| Formula | Symmetry | System | Theory | Remark | Volume per atom [Å³/atom] | observed |
|---|---|---|---|---|---|---|
| LuZrTi2P2 | I4mm, tetragonal | - | r²SCAN+D3(BJ) | - | 16.8 | - |
| LaZrCo2Pb2 | P-3m1, trigonal | - | DFT (PBEsol) | - | 21.2 | - |
| BeCd3S2Se2 | R3m | - | PET-OMAD-S (machine-learned potential) | - | 23.5 | - |
| POFCl2 | P2_1/c, monoclinic | - | r²SCAN+D4 | - | 21.2 | - |
| ScIr2Ga | Fm-3m, cubic | (110) biaxial strain, ε = +2% | SevenNet-l3i5 (machine-learned potential) | - | 15.7 | - |
| ScGa2 | P2_1/m, monoclinic | - | HSE06 hybrid DFT | - | 18.5 | ScGa2 (Imma): volume 18.06 Å³/atom (diffraction) |
| SrGeSO6 | P312, trigonal | - | SevenNet-l3i5 (machine-learned potential) | - | 12.2 | - |
| B19 MoPt | - | -0.5% [001] uniaxial strain | DFT (PBEsol) | - | 14.8 | - |
| Sr2AlTaO6 | C2/m, monoclinic | - | DFT (PBEsol) | - | 11.8 | - |
| MoRu | Pm-3m, cubic | - | revTPSS | - | 14.8 | - |
| La2AlSi2 | Immm | - | r2SCAN meta-GGA | - | 23.6 | - |
| Ca3AuAl3Ge2 | P-62m | - | PET-OMat-S (machine-learned potential) | - | 21.1 | - |
| Li2AgAsS4 | I-42m, tetragonal | (100) biaxial strain, ε = +3% | PET-OMat-S (machine-learned potential) | - | 21.9 | - |
| Cd2Zn3S2Te3 | R3m, rhombohedral | (0001) biaxial strain, ε = +1.6% | HSE06 hybrid DFT | - | 28.2 | - |
| Sc4SnC2Sb | P-6m2, hexagonal | - | r2SCAN meta-GGA | - | 18.1 | - |
| BaZrP2O8 | P-3m1, trigonal | - | MACE-MPA-0 (machine-learned potential) | - | 15.9 | - |
| Mg2V2O7 | C2/m | -0.5% biaxial strain in the (100) plane | DFT (PBEsol) | - | 12.0 | unstrained Mg2V2O7 (P-1): volume 12.13 Å³/atom (diffraction) |
| delafossite ScCuO2 | R-3m, rhombohedral | - | PET-OMAD-S (machine-learned potential) | - | 12.6 | volume 12.75 Å³/atom (diffraction) |
| HfNbN | Pmn2_1, orthorhombic | - | r²SCAN+SOC | - | 14.3 | - |
| ScLaAl2Si2 | P-3m1, trigonal | - | r2SCAN meta-GGA | - | 20.4 | - |
| Au2HgSiSSe3 | Cm, monoclinic | - | r2SCAN meta-GGA | - | 25.4 | - |
| Lu2SbO2 | I4/mmm, tetragonal | - | DFT (PBEsol) | - | 18.0 | - |
| TaNb3B4 | Cm, monoclinic | - | HSE06 hybrid DFT | - | 11.2 | - |
| MgGeO3 | P21/m | +3.6% biaxial strain in the (001) plane | DFT-LDA | - | 12.1 | unstrained MgGeO3 (C2/c): volume 10.88 Å³/atom (293 K, diffraction) |
| CsGaH4 | F-43m, cubic | - | vdW-DF-cx | - | 19.9 | - |
| Ga4BAs5 | I-4m2, tetragonal | +1% [100] uniaxial strain | revPBE0 | - | 21.3 | - |
| CdS | P3121 | - | Stillinger-Weber (force field) | doubtful | 24.3 | CdS (F-43m): volume 24.81 Å³/atom (diffraction) |
| CdIr2Sn2 | P-3m1, trigonal | (0001) biaxial strain, ε = +2% | HSE06 hybrid DFT | - | 19.7 | - |
| In3Ga5P2As6 | R3m, rhombohedral | - | HSE06 hybrid DFT | - | 24.3 | - |
| Hf2VS2Se4 | P3m1, trigonal | - | r²SCAN+D3(BJ) | - | 22.7 | - |
| n = 2 Ruddlesden–Popper Sr3Ti2O7 | - | (001) biaxial strain, ε = -0.8% | DFT-LDA | - | 12.3 | unstrained Sr3Ti2O7 (I4/mmm): volume 12.92 Å³/atom (diffraction) |
| rock-salt GaTe | - | -3% [111] uniaxial strain | rMS-RPBEl | - | 24.9 | unstrained GaTe (C2/m): volume 29.94 Å³/atom (diffraction) |